Calculated properties

According to LDA, monoclinic ordered ScSbS1.5Te1.5 (Cm, no. 8) has a theoretical energy band gap of 0.5 eV.
At the PBEsol level, 6R-calcium disilicide shows an enthalpy of formation of -0.4 eV atom⁻¹. In the lab, it shows a formation enthalpy of -113 kJ/mol (give or take 0.017, at 298 K, from vapour pressures by Knudsen effusion).
At the vdW-DF-cx level, monoclinic yttrium digermanate (Y2Ge2O7) (C2/m, no. 12) (remark: doubtful: it includes the strain energy of another functional's geometry) shows an enthalpy of formation of -2.7 eV atom⁻¹.
According to HSE06+D3(BJ), monoclinic B3AlP2As2(010) surface (Cm, no. 8) (thickness t = 6.8 Å) has a theoretical E_g^dir of 1.403 eV.
At the PBEsol level, the (100) surface of TiVGe2Si2 (C2) (6.3 Å film) shows a near-Fermi-level density of states (DOS, window half-width ≈ 0.2 eV) of 0.697 states/eV per atom.
According to HSEsol, the (11-20) surface of hexagonal cadmium monosulfide (CdS) (P63/mmc, no. 194) (thickness t = 11.5 Å) has a theoretical energy band gap of 2.3 eV. In experiments on bulk CdS (wurtzite, zincblende), the band gap is 2.42 eV (300 K, direct).
According to HSE06@PBE, orthorhombic SnCs2Br2I4(110) surface (Imm2, no. 44) (thickness t = 6.9 Å) has an IP of 6.5 eV.
According to LDA, the (100) surface of tetragonal caesium lead bromide (CsPbBr3) (I4/mcm, no. 140) (thickness t = 16.6 Å) has an IP of 6.3 eV. In experiments on CsPbBr3 (orthorhombic perovskite, Pnma), the ionisation energy is 5.61 eV (film, UPS).
According to r2SCAN, monoclinic Al2GaB5N8 (Pm, no. 6) has a mean atomic volume of 8 Å³/atom.
At the PBE level, hexagonal WVN2(11-20) surface (P-6m2, no. 187) (thickness t = 7.1 Å) shows a WF of 4.5 eV.
According to r²SCAN+rVV10, orthorhombic TiZrHfN3(010) surface (Imm2, no. 44) (thickness t = 6.7 Å) has a surface formation energy of 1.8 J m⁻².
At the PBE level, monoclinic ordered Hf0.5Ti0.5O2 (P2/c, no. 13) shows a mean atomic volume of 13 Å³/atom.
At the PBEsol level, trigonal ordered Sn0.375Si0.125Ge0.5 (P3m1, no. 156) shows a lattice parameter along the a axis of 4.214 Å and a unit cell dimension c of 13.85 Å.
According to LDA, rhombohedral AlGaO3(11-20) surface (R-3, no. 148) (thickness t = 9.8 Å) has a conduction band minimum below the vacuum level of 5.1 eV.
According to r2SCAN, the (10-10) surface of trigonal titanium monoaluminide (TiAl) (P-3m1, no. 164) (thickness t = 10.2 Å) (remark: doubtful: it includes the strain energy of another functional's geometry) has a surface formation energy of 1.6 J m⁻².
At the rev-vdW-DF2 level, monoclinic ordered W0.5Mo0.5O3 (Pm, no. 6) (remark: doubtful) shows a harmonic mean of the directional hole effective masses of 1.763 m₀.
At the PET-OMAD-S+D3(BJ) (machine-learned potential) level, an ultrathin sheet of rhombohedral ordered In0.5Ga0.5S (R3m, no. 160) (1-layer slab) shows an energy of cleavage of 0.5 J m⁻².
At the PBE level, monoclinic Sn4CuAu3 (C2/m, no. 12) shows a near-Fermi-level density of states (DOS, window half-width ≈ 0.2 eV) of 0.326 states/eV per atom.
According to CHGNet 0.3.0 (machine-learned potential), monoclinic ordered GeS0.5Te0.5(010) surface (Cm, no. 8) (thickness t = 6.0 Å) has a surface formation energy of 0.1 J m⁻².
At the LDA level, the (11-20) surface of hexagonal chromium monosilicide (CrSi) (P63/mmc, no. 194) (thickness t = 6.2 Å) (remark: doubtful) shows a WF of 5.1 eV. In experiments on CrSi (P213), the work function is 3.47 eV (298 K).
According to vdW-DF-cx, rock-salt tantalum(IV) carbide(110) surface (thickness t = 7.9 Å) has a WF of 4.0 eV. Experimentally, TaC (Fm-3m) has a work function of 3.8 eV.
According to PBEsol, a neutral Au-on-In antisite defect in cubic InCuAuLi (F-43m, no. 216) (calculated in a cell of 32 atoms) has a near-Fermi-level density of states (DOS, window half-width ≈ 0.4 eV) of 0.266 states/eV per atom.
At the LDA level, cubic FeCo (Pm-3m, no. 221) shows a mean atomic volume of 11 Å³/atom. In experiments on it, the volume is 11.66 Å³/atom (diffraction).
According to PBEsol, the (100) surface of monoclinic tantalum diarsenide (TaAs2) (C2/m, no. 12) (thickness t = 16.2 Å) has a WF of 4.9 eV.